Computed values

Compound	Symmetry	Case	Functional	V/N [Å³/atom]	expt.
KScSn2O6	Amm2	under an applied pressure of 8 GPa	PET-OMat-S+D3(BJ) (machine-learned potential)	12.8	-
Mn3TlTe3	P63/m	-	SevenNet-l3i5 (machine-learned potential)	23.8	-
L10 NiFe	P4/mmm	-1% biaxial strain in the (001) plane	DFT-PBE	11.3	unstrained NiFe (P4/mmm): volume 11.49 Å³/atom (diffraction)
K2MnPI	Ima2	ferromagnetic order	DFT-PBE	34.5	-
Pt6TiSi2	P-6	biaxial ε_∥ = -3%, (0001) plane	DFT-PBEsol	14.6	-
SnGe7Pb4	P3m1	-	DFT-PBEsol	29.3	-
VWO5	I4mm	under an applied pressure of 1.5 GPa	SevenNet-l3i5 (machine-learned potential)	17.3	-
In3Al3N4As2	P3m1	-	DFT-r2SCAN	16.8	-
C15 Laves phase BaPd2	Fd-3m	biaxial ε_∥ = +2.4%, (001) plane	PET-MAD-S 1.6 (machine-learned potential)	21.7	-
AlB3As4	Pmm2	-	PBE+D3	20.2	-
GeSiO4	Imm2	under an applied pressure of 2.5 GPa	DFT-r2SCAN	17.6	-
alpha-disodium disulfide	-	-	PET-OMat-S (machine-learned potential)	22.9	NaS (R-3m): volume 26.23 Å³/atom (diffraction)